Q: What does r2SCAN give for an indium antimonide-I(110) slab (9.4 Å thick film)?
A: The calculated E_gap is 0.95 eV.
Measurements on bulk InSb (ZnS type, F-43m) find a band gap of 0.17 eV (298 K).

Q: What does PBE give for a WAlGaO₆(100) slab (P-42₁m) (4.6 Å thick film)?
A: The electron affinity is 5.17 eV.

Q: What does WC give for the (111) surface of Co (Fm-3m) (12.2 Å film) (remark: doubtful: it includes the strain energy of another functional's geometry)?
A: The surface energy per unit area is 2.42 J/m^2.
Experimentally, Co (Fm-3m) has a mean surface energy of 2.282 J/m² (high temperature, near melting point).

Task: estimate the PBE+D3(BJ) result for a sheet of BiSbSe3 (R3m) (2 layers) (remark: doubtful).
Answer: ionization potential (IP) 5.32 eV

Task: estimate the SevenNet-l3i5 (machine-learned potential) result for Hf₄SnZrO₁₂ (I222).
Answer: formation energy per atom -2.92 eV/atom

Task: estimate the RPBE result for an YScO₃(100) slab (C2/m) (5.8 Å thick film).
Answer: calculated E_gap 3.66 eV
Experiment gives YScO3 (amorphous) a band gap of 6.0 eV (film).

Task: estimate the PBE+D3(BJ) result for CrMoS₂Se₂ (P3m1).
Answer: Voigt–Reuss–Hill shear modulus 31.12 GPa, Hill Young's modulus E_H 78.31 GPa, elastic modulus C11 192.9 GPa, elastic modulus C12 49.03 GPa and elastic modulus C13 22.08 GPa

Q: What does LDA give for an ordered NiGe₀.₅Si₀.₅(110) slab (Pmm2) (9.0 Å thick film)?
A: The WF is 4.78 eV.

Task: estimate the PET-MAD-S 1.6 (machine-learned potential) result for ordered Sn₀.₁₂₅Si₀.₃₇₅Ge₀.₅ (P-43m).
Answer: formation energy per atom 0.05 eV/atom

Q: What does PBE give for a lithium hexafluoroaurate(10-10) slab (R-3) (5.8 Å thick film) (remark: doubtful: it includes the strain energy of another functional's geometry)?
A: The surface energy per unit area is 0.56 J/m^2.

Task: estimate the r2SCAN result for neutral selenium on the sulfur site (site 3 of 4) in ordered SnS₁.₂₅Te₀.₂₅Se₀.₅ (Cm) (simulation box of 24 atoms).
Answer: average nearest-neighbor outward relaxation at the defect site 0.015 Å and maximum atomic displacement in the host lattice 0.022 Å

Task: estimate the r2SCAN+rVV10 result for As substituting for Se (next to 1 Mo and 2 W) in a sheet of WMoS2Se2 (1 in 12) (remark: doubtful).
Answer: WF 6.06 eV

Task: estimate the PET-OMAD-S (machine-learned potential) result for a neutral Ga vacancy (site 3 of 4) in InGa4P3As2 (Cm) (30-atom cell, from the pure elements).
Answer: energy of formation 3.25 eV

Task: estimate the PBE result for a neutral molybdenum monovacancy in MoCaBa₂O₆ (I4/m) (simulation box of 40 atoms).
Answer: net μ_spin per cell 6 μB and maximum local spin moment 0.888 μB

Task: estimate the HSE06@PBE result for brizziite (sodium antimonate).
Answer: calculated E_gap 4.68 eV
In the lab, NaSbO3 (R-3) shows a band gap of 3.6 eV (ilmenite).

Q: What does MACE-MPA-0 (machine-learned potential) give for an aluminum atom occupying a silicon lattice site in FeB-type titanium monosilicide (Pnma) (site fraction 1/16)?
A: The energy of substitution is 0.92 eV.

Q: What does PBE+D3 give for ordered Mg₀.₅Zn₀.₅O (P4/mmm)?
A: The calculated direct gap E_g,dir is 2.609 eV.
In the lab, Mg0.5Zn0.5O (alloy, P63mc) shows a band gap of 4.5 eV (film).

Q: What does SCAN give for an indium(I) iodide(010) slab (Cmcm) (6.2 Å thick film)?
A: The electron affinity is 2.58 eV.

Task: estimate the r2SCAN result for a VHfO₄(100) slab (P2₁) (4.8 Å thick film).
Answer: magnetization M 0.17 Bohr magnetons per atom

Task: estimate the LDA result for Ga substituting for Ge in Li2SrGeS4 (I-42m) (under +0.8% of biaxial strain in the (001) plane, 1 in 4) (remark: doubtful).
Answer: average nearest-neighbor distance at the 4-coordinate dopant site 2.250 Å

Q: What does PBE give for WMo3S8 (P-6m2) (remark: doubtful: it includes the strain energy of another functional's geometry)?
A: The formation energy per atom is -0.89 eV/atom.

Task: estimate the PBE result for a neutral tellurium monovacancy in a sheet of molybdenum ditelluride (simulation box of 36 atoms).
Answer: ionization potential (IP) 4.89 eV

Task: estimate the PBEsol result for a barium selenite(010) slab (P2₁/m) (11.3 Å thick film).
Answer: ionization potential (IP) 6.14 eV

Task: estimate the PET-OMAD-S (machine-learned potential) result for ordered In₀.₂₅Ga₀.₇₅P₀.₅As₀.₅ (Pm).
Answer: B_0 68 GPa

Task: estimate the PET-OMat-S (machine-learned potential) result for a neutral arsenic monovacancy in AlGa₂P₂As (P3m1) (24-atom supercell, referenced to the pure elements).
Answer: energy of formation 3.31 eV

Q: What does HSE06@PBE give for a neutral Se vacancy (next to 3 Ge) in SnGeSeTe (Pm) (32-atom cell)?
A: The calculated largest energy gap near the Fermi level is 0.681 eV and the calculated occupied-unoccupied gap is 0.681 eV.

Q: What does PBEsol give for a neutral silver monovacancy (next to 4 Ag and 8 Au) in Au₅Ag₃ (I4/mmm) (simulation box of 32 atoms)?
A: The average nearest-neighbor outward relaxation at the defect site is -0.038 Å and the maximum atomic displacement in the host lattice is 0.078 Å.

Task: estimate the revTPSS result for AlBaSi (P-6m2).
Answer: electronic density of states near the Fermi level (within about 0.4 eV) 0.535 states/eV per atom

Task: estimate the PBE result for an ordered In₀.₈Al₀.₂As(010) slab (Cm) (8.6 Å thick film).
Answer: average nearest-neighbour interatomic distance 2.583 Å, distance between the top and bottom atomic planes of the slab 7.123 Å and minimum interatomic distance 2.459 Å

Task: estimate the PBE result for zinc metastannate (C2/m).
Answer: m_e* 0.16 m_e

Q: What does PBE+D3(BJ) give for a ZnSiCS(11-20) slab (R3m) (6.6 Å thick film)?
A: The electron affinity is 3.75 eV.

Task: estimate the LDA result for a δ-tungsten mononitride(11-20) slab (P-6m2) (10.0 Å thick film) (remark: doubtful: it includes the strain energy of another functional's geometry).
Answer: surface energy per unit area 2.29 J/m^2